Computed values

According to r²SCAN+rVV10, LaIrIn2Te in P4/mmm (remark: metallic, and in good metals electrons carry most of the heat) has a K/μ of 2.13, a longitudinal wave speed cL of 3.91 km s⁻¹, a transverse wave speed cT of 2.10 km s⁻¹, a Debye-averaged speed of sound of 2.35 km s⁻¹, a Debye characteristic temperature of 228 K and a minimal lattice thermal conductivity (k_min) of 0.48 W/m·K.
At the r2SCAN meta-GGA level, V2Co3Zn2 in R-3m (remark: metallic, and in good metals electrons carry most of the heat) shows a K/μ of 2.45, a longitudinal wave speed cL of 5.73 km s⁻¹, a transverse wave speed cT of 2.95 km s⁻¹, a Debye-averaged speed of sound of 3.30 km s⁻¹, a Debye characteristic temperature of 423 K and a minimal lattice thermal conductivity (k_min) of 1.2 W/m·K.
At the r2SCAN meta-GGA level, ZrTa2P in Cmcm (remark: metallic, and in good metals electrons carry most of the heat) shows a K/μ of 1.79, a longitudinal wave speed cL of 5.37 km s⁻¹, a transverse wave speed cT of 3.03 km s⁻¹, a Debye-averaged speed of sound of 3.37 km s⁻¹, a Debye characteristic temperature of 387 K and a minimal lattice thermal conductivity (k_min) of 0.95 W/m·K.
At the r2SCAN meta-GGA level, BaSr3Ca4 in Pmn2_1 (remark: metallic, and in good metals electrons carry most of the heat) shows a K/μ of 2.27, a longitudinal wave speed cL of 3.05 km s⁻¹, a transverse wave speed cT of 1.61 km s⁻¹, a Debye-averaged speed of sound of 1.80 km s⁻¹, a Debye characteristic temperature of 144 K and a minimal lattice thermal conductivity (k_min) of 0.25 W/m·K.
According to r2SCAN meta-GGA, Ca3(BH4)3(BO3) in Cmc2_1 has a K/μ of 2.04, a longitudinal wave speed cL of 6.83 km s⁻¹, a transverse wave speed cT of 3.72 km s⁻¹, a Debye-averaged speed of sound of 4.15 km s⁻¹, a Debye characteristic temperature of 582 K and a minimal lattice thermal conductivity (k_min) of 1.8 W/m·K.
At the r2SCAN meta-GGA level, Sc3Pd4Ga in P4/mmm (remark: metallic, and in good metals electrons carry most of the heat) shows a K/μ of 4.17, a longitudinal wave speed cL of 4.67 km s⁻¹, a transverse wave speed cT of 1.99 km s⁻¹, a Debye-averaged speed of sound of 2.25 km s⁻¹, a Debye characteristic temperature of 261 K and a minimal lattice thermal conductivity (k_min) of 0.73 W/m·K.
At the r2SCAN meta-GGA level, WAlSi in P3212 (remark: metallic, and in good metals electrons carry most of the heat) shows a K/μ of 1.48, a longitudinal wave speed cL of 6.48 km s⁻¹, a transverse wave speed cT of 3.86 km s⁻¹, a Debye-averaged speed of sound of 4.28 km s⁻¹, a Debye characteristic temperature of 526 K and a minimal lattice thermal conductivity (k_min) of 1.4 W/m·K.
At the r2SCAN meta-GGA level, La2Sc in C2/m (remark: metallic, and in good metals electrons carry most of the heat) shows a K/μ of 1.42, a longitudinal wave speed cL of 3.26 km s⁻¹, a transverse wave speed cT of 1.97 km s⁻¹, a Debye-averaged speed of sound of 2.18 km s⁻¹, a Debye characteristic temperature of 200 K and a minimal lattice thermal conductivity (k_min) of 0.38 W/m·K.
According to r2SCAN meta-GGA, TaCoRuZn in F-43m has a K/μ of 2.11, a longitudinal wave speed cL of 5.36 km s⁻¹, a transverse wave speed cT of 2.89 km s⁻¹, a Debye-averaged speed of sound of 3.22 km s⁻¹, a Debye characteristic temperature of 403 K and a minimal lattice thermal conductivity (k_min) of 1.1 W/m·K.
According to r2SCAN meta-GGA, Sc5As4P in I4/m (remark: metallic, and in good metals electrons carry most of the heat) has a K/μ of 1.51, a longitudinal wave speed cL of 6.22 km s⁻¹, a transverse wave speed cT of 3.69 km s⁻¹, a Debye-averaged speed of sound of 4.09 km s⁻¹, a Debye characteristic temperature of 447 K and a minimal lattice thermal conductivity (k_min) of 1.0 W/m·K.
According to r2SCAN meta-GGA, Y2BiO2 in I4/mmm (remark: metallic, and in good metals electrons carry most of the heat) has a K/μ of 2.11, a longitudinal wave speed cL of 4.24 km s⁻¹, a transverse wave speed cT of 2.28 km s⁻¹, a Debye-averaged speed of sound of 2.55 km s⁻¹, a Debye characteristic temperature of 279 K and a minimal lattice thermal conductivity (k_min) of 0.66 W/m·K. Measurements on it find a Debye temperature of 256 K (polycrystal, calorimetric, nominal x = 1.6 sample, low-temperature fit, specific heat).
At the r2SCAN meta-GGA level, La3N2Se in P-3m1 (remark: metallic, and in good metals electrons carry most of the heat) shows a K/μ of 1.93, a longitudinal wave speed cL of 5.13 km s⁻¹, a transverse wave speed cT of 2.84 km s⁻¹, a Debye-averaged speed of sound of 3.16 km s⁻¹, a Debye characteristic temperature of 338 K and a minimal lattice thermal conductivity (k_min) of 0.78 W/m·K.
At the r²SCAN+U level, AgCoPO4 in P-1 shows a K/μ of 2.70, a longitudinal wave speed cL of 5.09 km s⁻¹, a transverse wave speed cT of 2.53 km s⁻¹, a Debye-averaged speed of sound of 2.84 km s⁻¹, a Debye characteristic temperature of 373 K and a minimal lattice thermal conductivity (k_min) of 1.1 W/m·K.
At the r2SCAN meta-GGA level, W4MoCr5 in P4/mmm (remark: metallic, and in good metals electrons carry most of the heat) shows a K/μ of 2.03, a longitudinal wave speed cL of 5.94 km s⁻¹, a transverse wave speed cT of 3.24 km s⁻¹, a Debye-averaged speed of sound of 3.61 km s⁻¹, a Debye characteristic temperature of 450 K and a minimal lattice thermal conductivity (k_min) of 1.2 W/m·K.
At the r2SCAN meta-GGA level, SrPtCuAl5 in Imm2 (remark: metallic, and in good metals electrons carry most of the heat) shows a K/μ of 1.49, a longitudinal wave speed cL of 5.52 km s⁻¹, a transverse wave speed cT of 3.29 km s⁻¹, a Debye-averaged speed of sound of 3.64 km s⁻¹, a Debye characteristic temperature of 410 K and a minimal lattice thermal conductivity (k_min) of 0.97 W/m·K.
At the r2SCAN meta-GGA level, Ni6AlSi in P4/mmm (remark: metallic, and in good metals electrons carry most of the heat) shows a K/μ of 2.59, a longitudinal wave speed cL of 6.47 km s⁻¹, a transverse wave speed cT of 3.27 km s⁻¹, a Debye-averaged speed of sound of 3.66 km s⁻¹, a Debye characteristic temperature of 495 K and a minimal lattice thermal conductivity (k_min) of 1.5 W/m·K.
At the r2SCAN meta-GGA level, CaBiO3 in R3 shows a K/μ of 2.19, a longitudinal wave speed cL of 5.02 km s⁻¹, a transverse wave speed cT of 2.67 km s⁻¹, a Debye-averaged speed of sound of 2.99 km s⁻¹, a Debye characteristic temperature of 362 K and a minimal lattice thermal conductivity (k_min) of 0.95 W/m·K.
At the r2SCAN meta-GGA level, SrRu(BO3)2 in R-3 shows a K/μ of 2.65, a longitudinal wave speed cL of 6.45 km s⁻¹, a transverse wave speed cT of 3.23 km s⁻¹, a Debye-averaged speed of sound of 3.62 km s⁻¹, a Debye characteristic temperature of 478 K and a minimal lattice thermal conductivity (k_min) of 1.4 W/m·K.
According to r2SCAN meta-GGA, CuGa5O8 in F-43m has a K/μ of 2.91, a longitudinal wave speed cL of 6.65 km s⁻¹, a transverse wave speed cT of 3.23 km s⁻¹, a Debye-averaged speed of sound of 3.63 km s⁻¹, a Debye characteristic temperature of 496 K and a minimal lattice thermal conductivity (k_min) of 1.5 W/m·K.
According to r2SCAN meta-GGA, TcAl4 in Cm (remark: metallic, and in good metals electrons carry most of the heat) has a K/μ of 1.68, a longitudinal wave speed cL of 7.31 km s⁻¹, a transverse wave speed cT of 4.21 km s⁻¹, a Debye-averaged speed of sound of 4.67 km s⁻¹, a Debye characteristic temperature of 562 K and a minimal lattice thermal conductivity (k_min) of 1.4 W/m·K.
According to r2SCAN meta-GGA, BaNiGa3 in Cmcm (remark: metallic, and in good metals electrons carry most of the heat) has a K/μ of 2.00, a longitudinal wave speed cL of 3.91 km s⁻¹, a transverse wave speed cT of 2.14 km s⁻¹, a Debye-averaged speed of sound of 2.39 km s⁻¹, a Debye characteristic temperature of 258 K and a minimal lattice thermal conductivity (k_min) of 0.60 W/m·K.
According to r2SCAN meta-GGA, Zr2Ni4GaAl in P-3m1 (remark: metallic, and in good metals electrons carry most of the heat) has a K/μ of 2.43, a longitudinal wave speed cL of 5.84 km s⁻¹, a transverse wave speed cT of 3.01 km s⁻¹, a Debye-averaged speed of sound of 3.37 km s⁻¹, a Debye characteristic temperature of 412 K and a minimal lattice thermal conductivity (k_min) of 1.1 W/m·K.
At the r2SCAN meta-GGA level, Cr in Im-3m shows a K/μ of 0.88, a longitudinal wave speed cL of 6.37 km s⁻¹, a transverse wave speed cT of 4.28 km s⁻¹, a Debye-averaged speed of sound of 4.68 km s⁻¹, a Debye characteristic temperature of 592 K and a minimal lattice thermal conductivity (k_min) of 1.5 W/m·K. Experimentally, it has a longitudinal speed of sound of 6.612 km/s (298 K, quasi-isotropic), a transverse speed of sound of 3.992 km/s (298 K, quasi-isotropic) and a Debye temperature of 630 K (compiled low-temperature limit).
According to r2SCAN meta-GGA, GdRuC2 in Cmcm (remark: metallic, and in good metals electrons carry most of the heat) has a K/μ of 1.83, a longitudinal wave speed cL of 5.85 km s⁻¹, a transverse wave speed cT of 3.29 km s⁻¹, a Debye-averaged speed of sound of 3.66 km s⁻¹, a Debye characteristic temperature of 461 K and a minimal lattice thermal conductivity (k_min) of 1.2 W/m·K.
According to r2SCAN meta-GGA, AgCu3O2 in R-3m has a K/μ of 9.00, a longitudinal wave speed cL of 3.87 km s⁻¹, a transverse wave speed cT of 1.20 km s⁻¹, a Debye-averaged speed of sound of 1.37 km s⁻¹, a Debye characteristic temperature of 169 K and a minimal lattice thermal conductivity (k_min) of 0.60 W/m·K.
At the r2SCAN meta-GGA level, Y2PdCu3Ga4 in P-4m2 (remark: metallic, and in good metals electrons carry most of the heat) shows a K/μ of 2.84, a longitudinal wave speed cL of 4.65 km s⁻¹, a transverse wave speed cT of 2.27 km s⁻¹, a Debye-averaged speed of sound of 2.55 km s⁻¹, a Debye characteristic temperature of 295 K and a minimal lattice thermal conductivity (k_min) of 0.77 W/m·K.
At the r2SCAN meta-GGA level, MnPd3Al4 in P4/mmm (remark: metallic, and in good metals electrons carry most of the heat) shows a K/μ of 2.39, a longitudinal wave speed cL of 5.61 km s⁻¹, a transverse wave speed cT of 2.91 km s⁻¹, a Debye-averaged speed of sound of 3.25 km s⁻¹, a Debye characteristic temperature of 400 K and a minimal lattice thermal conductivity (k_min) of 1.1 W/m·K.
According to r2SCAN meta-GGA, MnTiS3 in R-3 has a K/μ of 1.95, a longitudinal wave speed cL of 6.08 km s⁻¹, a transverse wave speed cT of 3.36 km s⁻¹, a Debye-averaged speed of sound of 3.74 km s⁻¹, a Debye characteristic temperature of 421 K and a minimal lattice thermal conductivity (k_min) of 1.0 W/m·K.
According to r2SCAN meta-GGA, FeNi6Pd2 in C2/m (remark: metallic, and in good metals electrons carry most of the heat) has a K/μ of 2.36, a longitudinal wave speed cL of 5.71 km s⁻¹, a transverse wave speed cT of 2.97 km s⁻¹, a Debye-averaged speed of sound of 3.32 km s⁻¹, a Debye characteristic temperature of 435 K and a minimal lattice thermal conductivity (k_min) of 1.3 W/m·K.
At the r2SCAN meta-GGA level, Mn2CoSb in Imm2 (remark: metallic, and in good metals electrons carry most of the heat) shows a K/μ of 1.77, a longitudinal wave speed cL of 4.19 km s⁻¹, a transverse wave speed cT of 2.38 km s⁻¹, a Debye-averaged speed of sound of 2.65 km s⁻¹, a Debye characteristic temperature of 318 K and a minimal lattice thermal conductivity (k_min) of 0.81 W/m·K.
At the r²SCAN+U level, elpasolite Cs2KCeF6 shows a K/μ of 2.17, a longitudinal wave speed cL of 3.52 km s⁻¹, a transverse wave speed cT of 1.88 km s⁻¹, a Debye-averaged speed of sound of 2.10 km s⁻¹, a Debye characteristic temperature of 221 K and a minimal lattice thermal conductivity (k_min) of 0.51 W/m·K.
At the r2SCAN meta-GGA level, Sr3Al3N5 in P-1 shows a K/μ of 1.97, a longitudinal wave speed cL of 6.67 km s⁻¹, a transverse wave speed cT of 3.67 km s⁻¹, a Debye-averaged speed of sound of 4.09 km s⁻¹, a Debye characteristic temperature of 498 K and a minimal lattice thermal conductivity (k_min) of 1.3 W/m·K.